{"compound": "Cr4FeB3", "space_group": "I4/mcm", "method": "r²SCAN", "magnetic moment per atom [μB per atom]": 0.00}
{"compound": "AgO", "space_group": "P4/mbm", "method": "PBE", "formation energy per atom [eV per atom]": -0.06, "experiment": "AgO (P21/c): formation enthalpy = -12.1 kJ/mol, or -0.0627 eV/atom (298 K)"}
{"compound": "Co2O4H", "space_group": "P2/m", "method": "r²SCAN", "formation energy per atom [eV per atom]": -1.18}
{"compound": "LuSc2Ni3Pb3", "space_group": "Amm2", "method": "r²SCAN", "formation energy per atom [eV per atom]": -0.42}
{"compound": "NiTeI", "space_group": "P42/mmc", "method": "r²SCAN", "density ρ [g/cm³]": 6.44, "E_compound − E_competing phases [meV/atom]": 43, "E_coh [eV per atom]": 2.97, "density of states at the Fermi level [per eV per atom]": 0.34}
{"compound": "Na3NiCoMnO6", "space_group": "Cm", "method": "r²SCAN+U", "formation energy per atom [eV per atom]": -1.67}
{"compound": "GeTc2O6", "space_group": "P-31m", "method": "r²SCAN", "density ρ [g/cm³]": 6.80, "E_compound − E_competing phases [meV/atom]": 56, "E_coh [eV per atom]": 5.38}
{"compound": "AgGaCl4", "space_group": "Cmcm", "method": "r²SCAN", "mean atomic volume [Å³ per atom]": 26.3}
{"compound": "KPdF6", "space_group": "R-3", "method": "r²SCAN", "maximum local magnetic moment [μ_B]": 0.35, "magnetisation μ_0M [T]": 0.10, "unsigned degree of spin polarisation at E_F [%]": 100, "ferromagnetic stabilization energy relative to the lowest competing magnetic order [meV per magnetic atom]": 21}
{"compound": "La3O2S2", "space_group": "R-3m", "method": "PBE", "shear modulus μ [GPa]": 45.7, "modulus of elasticity [GPa]": 117}
{"compound": "Ni4SnGe2Si", "space_group": "Pm", "method": "r²SCAN", "compression modulus [GPa]": 137}
{"compound": "AgHg2InSe4", "space_group": "I-42m", "method": "HSE06", "theoretical VBM–CBM gap [eV]": 0.36}
{"compound": "MnGa3O6", "space_group": "P-1", "method": "PBE", "theoretical minimum direct band gap [eV]": 0.30}
{"compound": "Ca2BN2Cl", "space_group": "R-3m", "method": "PBEsol", "mean atomic volume [Å³ per atom]": 17.2, "experiment": "Ca2BN2Cl (Pnma): volume = 16.94 Å³/atom (diffraction)"}
{"compound": "CuFe2(AsO4)2(OH)2", "space_group": "P-1", "method": "r²SCAN+U", "density ρ [g/cm³]": 4.34, "E_compound − E_competing phases [meV/atom]": -27}
{"compound": "Li4CrV3O8", "space_group": "C2/m", "method": "r²SCAN+U", "formation energy per atom [eV per atom]": -2.46}
{"compound": "ScB2CO6", "space_group": "P1", "method": "HSE06", "theoretical VBM–CBM gap [eV]": 4.76}
{"compound": "Ti3FeOs4", "space_group": "Im-3m", "method": "r²SCAN", "compression modulus [GPa]": 265}
{"compound": "half-Heusler ZrPtPb", "method": "PBE", "formation energy per atom [eV per atom]": -0.72}
{"compound": "rhodium vanadate (RhVO4)", "space_group": "Pnc2", "method": "r²SCAN", "density ρ [g/cm³]": 6.01, "E_compound − E_competing phases [meV/atom]": 7, "E_coh [eV per atom]": 5.42}
{"compound": "AgZnVS4", "space_group": "I-4", "method": "HSE06", "theoretical minimum direct band gap [eV]": 1.81}
{"compound": "EuOs4Al2Si2", "space_group": "I4/mmm", "method": "r²SCAN", "density ρ [g/cm³]": 12.09, "E_compound − E_competing phases [meV/atom]": 122, "E_coh [eV per atom]": 6.13, "density of states at the Fermi level [per eV per atom]": 0.93}
{"compound": "CuAu-ordered copper gallium sulfide", "method": "r²SCAN", "formation energy per atom [eV per atom]": -0.70}
{"compound": "Rh2As", "space_group": "P4/nmm", "method": "r²SCAN", "shear modulus μ [GPa]": 44, "modulus of elasticity [GPa]": 122}